| formula | symmetry | system | observed | functional | result |
|---|---|---|---|---|---|
| HfNbSe2Te2 | P3m1 | - | - | r2SCAN+rVV10 | cell length a 3.724 angstrom; unit cell dimension c 13.08 angstrom; mass per unit volume 7.237 g/cc; ⟨d_NN⟩ 2.704 angstrom |
| C2HCl5 | Pnma | - | - | r2SCAN+D3(BJ) | cell length a 10.40 angstrom; b-axis lattice constant 10.54 angstrom; unit cell dimension c 6.186 angstrom; mass per unit volume 1.983 g/cc; ⟨d_NN⟩ 1.573 angstrom; shortest Cl–neighbor distance in the first coordination shell 1.767 angstrom |
| Pt5Se6Te4 | P-3m1 | uniaxially strained by -0.75% along [1-100] | - | r2SCAN+D3(BJ) | cell length a 3.850 angstrom; unit cell dimension c 25.82 angstrom; mass per unit volume 9.771 g/cc; ⟨d_NN⟩ 2.582 angstrom; shortest Se–neighbor distance in the first coordination shell 2.539 angstrom; longest Se bond length in the first coordination shell 2.575 angstrom |
| Ti4GaC3 | P63/mmc | - | a = 3.069, c = 23.44 Å (single crystal, single-crystal X-ray diffraction) | DFT (r2SCAN) | cell length a 3.083 angstrom; unit cell dimension c 23.19 angstrom; mass per unit volume 5.169 g/cc; ⟨d_NN⟩ 2.194 angstrom; shortest Ga–neighbor distance in the first coordination shell 2.822 angstrom; longest Ga bond length in the first coordination shell 3.083 angstrom |
| WOBr2I2 | P-1 | - | - | r2SCAN+rVV10 | cell length a 3.785 angstrom; b-axis lattice constant 6.883 angstrom; unit cell dimension c 7.090 angstrom; mass per unit volume 5.964 g/cc; ⟨d_NN⟩ 2.352 angstrom |
| C10H10F6IN2P | C2/m | - | a = 13.683, b = 6.749, c = 8.405 Å (single crystal, 170 K, single-crystal X-ray diffraction, on the paper's own axes) | r2SCAN+D3(BJ) | cell length a 13.63 angstrom; b-axis lattice constant 6.578 angstrom; unit cell dimension c 8.161 angstrom; mass per unit volume 2.026 g/cc; ⟨d_NN⟩ 1.263 angstrom; conventional-cell β 105.6 degrees |
| Ca3Cu2O5 | Immm | +0.5% (010) biaxial strain | - | DFT (r2SCAN) | cell length a 3.237 angstrom; b-axis lattice constant 3.798 angstrom; unit cell dimension c 19.95 angstrom; mass per unit volume 4.431 g/cc; ⟨d_NN⟩ 2.060 angstrom; shortest O–neighbor distance in the first coordination shell 1.899 angstrom |
| U2CoS5 | C2/c | +3% (001) biaxial strain | - | DFT (PBEsol) | cell length a 14.54 angstrom; b-axis lattice constant 5.939 angstrom; unit cell dimension c 6.757 angstrom; mass per unit volume 7.979 g/cc; ⟨d_NN⟩ 2.471 angstrom; shortest S–neighbor distance in the first coordination shell 2.372 angstrom |
| Sn2WMoS8 | P3m1 | - | - | rev-vdW-DF2 | cell length a 3.382 angstrom; unit cell dimension c 24.30 angstrom; mass per unit volume 5.337 g/cc; ⟨d_NN⟩ 2.511 angstrom; shortest Mo–neighbor distance in the first coordination shell 2.464 angstrom; longest Mo bond length in the first coordination shell 2.466 angstrom |
| Rb2MoWCl12 | R-3m | - | - | DFT (r2SCAN) | cell length a 9.502 angstrom; unit cell dimension c 17.28 angstrom; mass per unit volume 3.231 g/cc; ⟨d_NN⟩ 2.471 angstrom; shortest Cl–neighbor distance in the first coordination shell 2.313 angstrom; longest Cl bond length in the first coordination shell 2.356 angstrom |
| C8H7NO2 | P21 | - | - | HSE06+D3 | cell length a 4.324 angstrom; b-axis lattice constant 6.905 angstrom; unit cell dimension c 11.76 angstrom; mass per unit volume 1.421 g/cc; ⟨d_NN⟩ 1.130 angstrom; conventional-cell β 97.01 degrees |
| GaAlNBi | Pmn21 | - | - | r2SCAN+D3(BJ) | cell length a 3.191 angstrom; b-axis lattice constant 9.425 angstrom; unit cell dimension c 5.252 angstrom; mass per unit volume 6.723 g/cc; ⟨d_NN⟩ 2.126 angstrom; shortest N–neighbor distance in the first coordination shell 1.873 angstrom |
| Hf3ZrBi2P2 | P3m1 | - | - | DFT (r2SCAN) | cell length a 3.846 angstrom; unit cell dimension c 13.39 angstrom; mass per unit volume 10.71 g/cc; ⟨d_NN⟩ 2.684 angstrom |
| Na4GaCl5 | C2/m | -2% (001) biaxial strain | - | hybrid DFT (HSE06) | cell length a 13.25 angstrom; b-axis lattice constant 3.960 angstrom; unit cell dimension c 10.14 angstrom; mass per unit volume 2.428 g/cc; ⟨d_NN⟩ 2.806 angstrom; shortest Cl–neighbor distance in the first coordination shell 2.766 angstrom |
| CuFeBr2I2 | P1 | +2% (001) biaxial strain | - | hybrid DFT (HSE06) | cell length a 6.434 angstrom; b-axis lattice constant 6.473 angstrom; unit cell dimension c 6.932 angstrom; mass per unit volume 3.902 g/cc; ⟨d_NN⟩ 2.451 angstrom; shortest Cu–neighbor distance in the first coordination shell 2.497 angstrom |
| WTiSi2 | Pmn21 | -2.4% (010) biaxial strain | - | DFT (r2SCAN) | cell length a 3.887 angstrom; b-axis lattice constant 6.175 angstrom; unit cell dimension c 4.698 angstrom; mass per unit volume 8.479 g/cc; ⟨d_NN⟩ 2.456 angstrom; shortest W–neighbor distance in the first coordination shell 2.454 angstrom |
| SrGe2I6 | C2/m | +1% (001) biaxial strain | - | r2SCAN+rVV10 | cell length a 18.79 angstrom; b-axis lattice constant 4.423 angstrom; unit cell dimension c 8.755 angstrom; mass per unit volume 4.632 g/cc; ⟨d_NN⟩ 3.033 angstrom; shortest I–neighbor distance in the first coordination shell 2.964 angstrom |
| V5CuFe4 | P4/mmm | - | - | DFT (PBEsol) | cell length a 2.739 angstrom; unit cell dimension c 15.46 angstrom; mass per unit volume 7.760 g/cc; ⟨d_NN⟩ 2.447 angstrom |
| Sn4Ge2Se3Te3 | P2/m | -0.5% (001) biaxial strain | - | DFT (r2SCAN) | cell length a 7.348 angstrom; b-axis lattice constant 4.262 angstrom; unit cell dimension c 10.61 angstrom; mass per unit volume 6.199 g/cc; ⟨d_NN⟩ 2.970 angstrom; shortest Sn–neighbor distance in the first coordination shell 2.986 angstrom |
| Ti3IrCo2 | P-3m1 | uniaxially strained by +1% along [1-100] | - | DFT (PBEsol) | cell length a 4.265 angstrom; unit cell dimension c 10.34 angstrom; mass per unit volume 9.316 g/cc; ⟨d_NN⟩ 2.539 angstrom; shortest Ir–neighbor distance in the first coordination shell 2.596 angstrom; longest Ir bond length in the first coordination shell 3.028 angstrom |
| SrZn2Sb2 | P-3m1 | uniaxially strained by +1.2% along [1-100] | unstrained SrZn2Sb2 (P-3m1): a = 4.5, c = 7.716 Å (polycrystal, powder X-ray diffraction) | DFT (r2SCAN) | cell length a 4.549 angstrom; unit cell dimension c 7.710 angstrom; mass per unit volume 5.593 g/cc; ⟨d_NN⟩ 2.838 angstrom; shortest Zn–neighbor distance in the first coordination shell 2.711 angstrom; longest Zn bond length in the first coordination shell 2.792 angstrom |
| HfWTi3C5 | R3m | under an applied pressure of 4 GPa | - | DFT (r2SCAN) | cell length a 3.096 angstrom; unit cell dimension c 37.97 angstrom; mass per unit volume 8.947 g/cc; ⟨d_NN⟩ 2.178 angstrom; shortest Hf–neighbor distance in the first coordination shell 2.247 angstrom; longest Hf bond length in the first coordination shell 2.259 angstrom |
| Ti4RuAu | P4/mmm | uniaxially strained by +3.6% along [001] | - | DFT (r2SCAN) | cell length a 3.009 angstrom; unit cell dimension c 10.82 angstrom; mass per unit volume 8.294 g/cc; ⟨d_NN⟩ 2.751 angstrom; shortest Ru–neighbor distance in the first coordination shell 2.645 angstrom; longest Ru bond length in the first coordination shell 2.645 angstrom |
| Sc2In2P3F3 | C2 | uniaxially strained by -3% along [010] | - | hybrid DFT (HSE06) | cell length a 11.81 angstrom; b-axis lattice constant 5.742 angstrom; unit cell dimension c 6.996 angstrom; mass per unit volume 3.815 g/cc; ⟨d_NN⟩ 2.257 angstrom; shortest P–neighbor distance in the first coordination shell 2.437 angstrom |